Simulation summary

When Kr (space group No. 223) (P = 6 GPa) is calculated with DFT-LDA, the lowest zone-centre optic mode frequency (negative when imaginary) is 41.92 cm-1. We ran OFR2 on C4VMo7 (space group P3m1) and found that its atomic volume is 12.2 Å³ per atom. When B2 RhIn ((110) in-plane biaxial strain of -1.6%) is calculated with PET-OMat-S (machine-learned potential), the atomic volume is 16.7 Å³ per atom. Experimentally, unstrained RhIn (Pm-3m) has a volume of 16.32 Å³/atom (diffraction). When PtZn3 (space group No. 123) is calculated with DFT (PBEsol), the electronic DOS in a window of about ±0.2 eV centered on the Fermi energy is 0.277 states/eV per atom, the ⟨vF⟩ is 8.747 10⁵ m/s, the isotropic shear modulus μ (Hill approximation) is 28.54 GPa, the modulus of elasticity (Hill average) is 79.38 GPa, the elastic stiffness c11 is 187.8 GPa and the elastic stiffness c12 is 84.92 GPa.